| Crystal | Space group | Case | Theory | Result | measured |
|---|---|---|---|---|---|
| Ga₂PAs(110) | Pmc2₁, No. 26 | film 10.3 angstroms in thickness | HSE06@PBE | calculated band gap 1.89 eV | bulk Ga2PAs (alloy, F-43m): band gap = 2.0 eV (300 K) |
| rhodium germanide | - | film, in (100) orientation,, ca. 9 Å thick, outermost germanium exchanged for silicon | WC | DOS near E_F (about ±0.2 eV) 0.606 states/eV per atom | - |
| Al₈As₇Sb | C2, No. 5 | - | PBEsol | a-axis length 12.82 Å; unit-cell parameter b 5.734 Å; cell length c 11.47 Å | - |
| titanium dioxide | Pnma, No. 62 | - | Buckingham (force field) | volume 17.1 Å³ per atom | TiO2 (P42/mnm): volume = 10.38 Å³/atom (diffraction) |
| anti-Ruddlesden-Popper Sr₄Sb₂O | - | - | PBE+D4 | electron effective mass 0.17 mₑ | - |
| Pb₃Sn₂SeTe₄(100) | I4mm, No. 107 | film 4.5 angstroms in thickness | PBEsol | ⟨d_NN⟩ 2.940 Å; film thickness measured between the outermost atomic centers 3.624 Å; closest atom–atom distance 2.829 Å | - |
| half-Heusler TiNiSi | - | - | PBE | volume 14.4 Å³ per atom | TiNiSi (Pnma): volume = 13.19 Å³/atom (diffraction) |
| SnSi₃(110) | C2/m, No. 12 | 7.7-Å-thick slab passivated with hydrogen | PBE | calculated band gap 1.75 eV | - |